First-principles data

VGe₂ [I4/mmm] by HSE12s+SOC -> D(E) averaged from about 0.2 eV below to about 0.2 eV above EF 0.328 states/eV per atom, Fermi-surface average of vF 6.289 10⁵ m/s
TaNb₂Au₆ [R-3m], at 6 GPa by HSE06 -> D(E) averaged from about 0.2 eV below to about 0.2 eV above EF 0.211 states/eV per atom
HfZrIn [P4/nmm], -1.2% biaxial strain in the (110) plane by PBEsol -> D(E) averaged from about 0.2 eV below to about 0.2 eV above EF 0.900 states/eV per atom, strain energy per atom 4.830 meV/atom, ⟨σ∥⟩ (tension positive) -2.994 GPa
Nb₂Ti₂GeSi [P4mm] by WC -> D(E) averaged from about 0.2 eV below to about 0.2 eV above EF 0.661 states/eV per atom
HfNi₂Ge [P6₃/mmc] by GAM -> D(E) averaged from about 0.2 eV below to about 0.2 eV above EF 0.624 states/eV per atom
LiPdP [F-43m], on the lattice of CuPdP by SCAN -> D(E) averaged from about 0.2 eV below to about 0.2 eV above EF 0.489 states/eV per atom, Fermi-surface average of vF 7.619 10⁵ m/s
Pt₃Al [Pm-3m], +1.6% biaxial strain in the (110) plane by LDA -> D(E) averaged from about 0.2 eV below to about 0.2 eV above EF 0.669 states/eV per atom, Fermi-surface average of vF 3.923 10⁵ m/s, strain energy per atom 10.88 meV/atom, ⟨σ∥⟩ (tension positive) 7.525 GPa
Sn₃Si₆C [Imm2], +3% biaxial strain in the (001) plane, other dimensions held by PBEsol -> D(E) averaged from about 0.2 eV below to about 0.2 eV above EF 0.148 states/eV per atom, strain energy per atom 20.71 meV/atom, ⟨σ∥⟩ (tension positive) 4.784 GPa
CoCu₂In₂ [P3m1], at 8 GPa by HSE06 -> D(E) averaged from about 0.2 eV below to about 0.2 eV above EF 0.271 states/eV per atom, spin polarization near EF -22.69 %
MgLa₂Al [P4/mmm] by r2SCAN+rVV10 -> D(E) averaged from about 0.2 eV below to about 0.2 eV above EF 0.826 states/eV per atom, Fermi-surface average of vF 2.636 10⁵ m/s, unscreened plasma energy averaged over polarisation directions 2.830 eV, bare in-plane plasma frequency ωp,ab 2.512 eV, c-axis Drude plasma frequency 3.379 eV, direction-averaged ρλ 21.07 10⁻¹⁶ Ω m²
LaZn2Ga3 [P6/mmm] by OFR2 -> D(E) averaged from about 0.2 eV below to about 0.2 eV above EF 0.400 states/eV per atom
ZrTiW₂N₂ [Amm2] by optB86b-vdW -> D(E) averaged from about 0.2 eV below to about 0.2 eV above EF 0.689 states/eV per atom
MnRuPtAl [F-43m] by HSE06 -> D(E) averaged from about 0.2 eV below to about 0.2 eV above EF 0.327 states/eV per atom, spin polarization near EF 44.83 %, arithmetic mean of the Voigt and Reuss shear moduli 108.3 GPa, VRH-averaged elastic modulus E 274.4 GPa, elastic modulus C11 312.2 GPa, elastic modulus C12 137.6 GPa
hcp Rh [P63/mmc] by r2SCAN+rVV10 -> D(E) averaged from about 0.2 eV below to about 0.2 eV above EF 1.608 states/eV per atom, unscreened plasma energy averaged over polarisation directions 8.542 eV, bare in-plane plasma frequency ωp,ab 8.010 eV, c-axis Drude plasma frequency 9.517 eV, direction-averaged ρλ 3.671 10⁻¹⁶ Ω m², basal-plane resistivity scaling figure of merit (ρ0λ) 4.508 10⁻¹⁶ Ω m² [experiment: Rh (Fm-3m): plasma energy 5.19 eV (from infrared Drude fit, optical), product of resistivity and mean free path 4.5 10⁻¹⁶ Ω m² (film, by Fuchs' model, Fuchs-Sondheimer fit of resistivity against thickness)]
L12 AgCu₃ [Pm-3m], on the lattice of PdCu3 by PBEsol -> D(E) averaged from about 0.2 eV below to about 0.2 eV above EF 0.322 states/eV per atom
TiReS₂Te₂ [P3m1] by r2SCAN+D3(BJ) -> D(E) averaged from about 0.2 eV below to about 0.2 eV above EF 0.743 states/eV per atom
Ag₂ZnSn [I-4m2] by PBEsol -> D(E) averaged from about 0.2 eV below to about 0.2 eV above EF 0.330 states/eV per atom, Fermi-surface average of vF 10.56 10⁵ m/s, arithmetic mean of the Voigt and Reuss shear moduli 10.28 GPa, VRH-averaged elastic modulus E 29.72 GPa, elastic modulus C11 115.9 GPa, elastic modulus C12 82.97 GPa
TmBi2Se4Br [P4/mmm] by HSE06 -> D(E) averaged from about 0.2 eV below to about 0.2 eV above EF 0.672 states/eV per atom, spin polarization near EF -77.38 %, highest spin magnetic moment among all atomic sites 1.446 μB
TaNbCu₃Al₃ [P4mm] by r2SCAN+SOC -> D(E) averaged from about 0.2 eV below to about 0.2 eV above EF 0.488 states/eV per atom
MnP-type PdSi [Pnma] by r2SCAN+SOC -> D(E) averaged from about 0.2 eV below to about 0.2 eV above EF 0.265 states/eV per atom
IrB2 [P63/mmc] by PBEsol -> D(E) averaged from about 0.2 eV below to about 0.2 eV above EF 0.391 states/eV per atom, unscreened plasma energy averaged over polarisation directions 5.928 eV, bare in-plane plasma frequency ωp,ab 4.977 eV, c-axis Drude plasma frequency 7.476 eV, direction-averaged ρλ 8.369 10⁻¹⁶ Ω m², basal-plane resistivity scaling figure of merit (ρ0λ) 11.72 10⁻¹⁶ Ω m²
Zr₂VC₂N [I4/mmm], on the lattice of Zr2TaC2N by r²SCAN -> D(E) averaged from about 0.2 eV below to about 0.2 eV above EF 0.422 states/eV per atom, spin polarization near EF 55.32 %, highest spin magnetic moment among all atomic sites 1.333 μB, unscreened plasma energy averaged over polarisation directions 3.960 eV, bare in-plane plasma frequency ωp,ab 3.404 eV, c-axis Drude plasma frequency 4.886 eV
TaRuCu4 [F-43m] by PBEsol -> D(E) averaged from about 0.2 eV below to about 0.2 eV above EF 0.633 states/eV per atom, arithmetic mean of the Voigt and Reuss shear moduli 86.91 GPa, VRH-averaged elastic modulus E 231.1 GPa, elastic modulus C11 370.0 GPa, elastic modulus C12 154.4 GPa, elastic modulus C44 75.21 GPa
Nb₆Cu₃Ag [Amm2], -0.75% biaxial strain in the (010) plane by r²SCAN -> D(E) averaged from about 0.2 eV below to about 0.2 eV above EF 0.571 states/eV per atom, strain energy per atom 1.629 meV/atom, ⟨σ∥⟩ (tension positive) -2.283 GPa
Mg₂ScPd₃ [P4/mmm], +1.5% uniaxial strain along [110] by HSE06 -> D(E) averaged from about 0.2 eV below to about 0.2 eV above EF 0.267 states/eV per atom, strain energy per atom 1.980 meV/atom, stress along the uniaxial loading direction (positive for tension) 2.479 GPa
TaMoCuPt [Pmmm] by HSE06 -> D(E) averaged from about 0.2 eV below to about 0.2 eV above EF 0.608 states/eV per atom, Fermi-surface average of vF 5.171 10⁵ m/s
KTlSi [P-6m2] by r2SCAN+D3(BJ) -> D(E) averaged from about 0.2 eV below to about 0.2 eV above EF 0.078 states/eV per atom
RhPtZnGa [Pmmm] by r2SCAN+D3(BJ)-ATM -> D(E) averaged from about 0.2 eV below to about 0.2 eV above EF 0.230 states/eV per atom
Bi₃GaP₄ [Pm] by r2SCAN+SOC -> D(E) averaged from about 0.2 eV below to about 0.2 eV above EF 0.222 states/eV per atom
LaYCo [Immm], at 4 GPa by PBEsol (remark: doubtful: the average over energy may be far from the value at the Fermi level itself, and can even change the other way) -> D(E) averaged from about 0.2 eV below to about 0.2 eV above EF 0.908 states/eV per atom
RhPt₅ [Cmmm], +3% biaxial strain in the (010) plane by TPSS -> D(E) averaged from about 0.2 eV below to about 0.2 eV above EF 1.880 states/eV per atom
Hf₂CrIn [P4/mmm], +2.4% uniaxial strain along [100] by HSE06 -> D(E) averaged from about 0.2 eV below to about 0.2 eV above EF 0.365 states/eV per atom, Fermi-surface average of vF 4.605 10⁵ m/s, strain energy per atom 5.887 meV/atom, stress along the uniaxial loading direction (positive for tension) 3.974 GPa